CoGe2 [P-3m1], (10-10) surface, 10.5 Å film
functional: DFT (PBE)
surface energy γ: 0.5 J/m^2

CdZn3O4 [R3m]
functional: PBE+D3
calculated energy gap between occupied and unoccupied states: 0.130 eV

Na6HgSb [P-6m2], Sn replacing Sb, 1 of 6 replaced
functional: PBE+D3
D(E) averaged from about 0.4 eV below to about 0.4 eV above EF: 0.352 states/eV per atom

Hf2TiNiSi8 [Pm], neutral vacant Si site (next to 2 Ni and 2 Si), 24-atom host supercell
functional: DFT (PBEsol)
D(E) averaged from about 0.4 eV below to about 0.4 eV above EF: 0.387 states/eV per atom

Nb2CN [Imm2], (100) face, 4.5 Å thick film
functional: DFT (PBEsol)
surface energy γ: 3.2 J/m^2

Ti2HfVGe4Si4 [C222]
functional: DFT (PBE)
E_f: -0.4 eV atom⁻¹

YIn2N3 [P-3m1], neutral vacant Y site, 24-atom host supercell
functional: r2SCAN meta-GGA
total magnetic moment per cell: 3 Bohr magnetons
maximum local spin moment: 0.256 Bohr magnetons

MnP-type NiSi [Pnma], (001) surface, 8.3 Å film
functional: DFT (PBE)
D(E) averaged from about 0.2 eV below to about 0.2 eV above EF: 0.474 states/eV per atom

ZrTaB2 [R-3m]
functional: DFT (PBE)
remark: without LO-TO splitting
highest Γ-point phonon frequency: 617 cm-1

GeSiO4 [C2], (001) surface, 19.0 Å film
functional: r2SCAN meta-GGA
avg. NN distance rNN: 1.644 angstrom
slab thickness between the outermost nuclei: 18.41 angstrom
separation of the closest pair of atoms: 1.609 angstrom

CaGa2, (10-10) surface slab, about 8 Å thick, with tin in place of the outermost gallium
functional: DFT-LDA
electron work function: 4.8 eV

MnFe2Pd3Ni6 [Pm], neutral Fe-on-Pd antisite defect (next to 2 Fe, 2 Mn, 6 Ni and 2 Pd), 24-atom host supercell
functional: DFT (PBEsol)
mean outward displacement of first-shell atoms from the defect site: -0.036 angstrom
maximum host-atom displacement: 0.056 angstrom

HfNbZr4Ti2Si8 [Pm]
functional: DFT (PBE)
cell volume per atom: 17 Å³ per atom

Mg2BiSb3O12 [Cmm2]
functional: r²SCAN+D3(BJ)
electron band mass: 0.31 m_0

NiAs-type SnCu [P63/mmc], (10-10) face, 3.6 Å thick film
functional: DFT-LDA
electron work function: 4.6 eV

WMoS2Se2 [P3m1], neutral W-on-Mo antisite defect, 24-atom host supercell
functional: HSE06@PBE
calculated largest energy gap near the Fermi level: 1.215 eV
calculated energy gap between occupied and unoccupied states: 1.215 eV
observed: WMoS2Se2 (alloy, P63/mmc): optical gap 1.74 eV (nanostructure, UV-Vis absorbance)

tetragonal SiS2 [I-42d], (110) face, 8.0 Å thick film
functional: HSE06@PBE
ionization energy: 7.5 eV

NiAs-type NiBi [P63/mmc], (10-10) surface, 14.2 Å film
functional: DFT (PBEsol)
calculated electronic band gap: 0.0 eV
observed: bulk NiBi (B8_1, P63/mmc): band gap 0 eV (a metal, no gap)

BiNbO4 [I41/amd]
functional: WC
electron band mass: 0.48 m_0

PtSe2, neutral Pt-on-Se antisite in a sheet, 36-atom cell
functional: DFT (PBEsol)
separation of the outermost nuclei along the surface normal: 2.668 angstrom
mean outward displacement of first-shell atoms from the defect site: 0.008 angstrom
maximum host-atom displacement: 0.036 angstrom

Mg3AsBi [Pmm2]
functional: DFT (PBE)
cell volume per atom: 28 Å³ per atom

MnO [R-3m], neutral vacant O site, 28-atom host supercell
functional: DFT (PBE)
remark: doubtful
total magnetic moment per cell: 0.000 Bohr magnetons

Si2CGe [Pmn21], (100) face, 6.5 Å thick film
functional: DFT (PBEsol)
electron affinity: 4.5 eV

MoSi2-type Au2Al [I4/mmm], (001) surface, 13.1 Å film
functional: DFT (PBEsol)
avg. NN distance rNN: 2.717 angstrom
slab thickness between the outermost nuclei: 11.54 angstrom
separation of the closest pair of atoms: 2.676 angstrom

ZrTiO4 [Pmma], (100) face, 3.9 Å thick film
functional: r2SCAN meta-GGA
ionization energy: 7.4 eV

rucklidgeite (PbBi2Te4), two-dimensional crystal, thickness 1 layer
functional: rev-vdW-DF2
avg. NN distance rNN: 3.143 angstrom
separation of the outermost nuclei along the surface normal: 11.41 angstrom
lattice constant a: 4.441 angstrom

Cd4SSeTe2 [Cm], (010) face, 6.6 Å thick film
functional: DFT (PBE)
remark: doubtful: it includes the strain energy of another functional's geometry
surface energy γ: 0.2 J/m^2

Ge5Si [R3], neutral Ge interstitial, 24-atom host supercell
functional: SCAN
calculated energy gap between occupied and unoccupied states: 0.000 eV

Hf3Ti3O [Cm], Zr replacing Hf (site 2 of 2), x_Zr = 8.33%
functional: DFT (PBE)
D(E) averaged from about 0.4 eV below to about 0.4 eV above EF: 0.870 states/eV per atom

Sb2Te3 [R-3m]
functional: PBE+D3(BJ)
cell volume per atom: 31 Å³ per atom
observed: volume 31.97 Å³/atom (302 K, diffraction)

InAlSbAs [P3m1], (11-20) face, 10.9 Å thick film
functional: vdW-DF-C09
electron affinity: 4.1 eV

WC-type MoC
functional: optB86b-vdW
cell volume per atom: 10 Å³ per atom